DFT results

Formula	Space group	System	Functional	Result	measured
AlRuZr4N2	No. 187	-	HSE	density of electronic states g(E) within roughly 0.2 eV on either side of the Fermi level 0.374 states/eV per atom	-
Mn3ZnC	Pm-3m	+2.4% biaxial strain in the (110) plane	HSE	density of electronic states g(E) within roughly 0.2 eV on either side of the Fermi level 0.159 states/eV per atom; spin polarisation near the Fermi level 24.62 %; maximum atom-resolved spin moment 3.754 μB; average in-plane normal stress (+ tensile, − compressive) 5.380 GPa	unstrained Mn3ZnC (Pm-3m): ordered moment = 1.3 μB (powder, for Mn, 295 K, neutron diffraction)
Zn4FeMn	No. 123	-	MN15-L	density of electronic states g(E) within roughly 0.2 eV on either side of the Fermi level 0.310 states/eV per atom; spin polarisation near the Fermi level -26.51 %; maximum atom-resolved spin moment 4.001 μB	-
AlGa3N2P2	No. 156	+1.5% uniaxial strain along [11-20]	MS-PBEl	density of electronic states g(E) within roughly 0.2 eV on either side of the Fermi level 0.068 states/eV per atom	-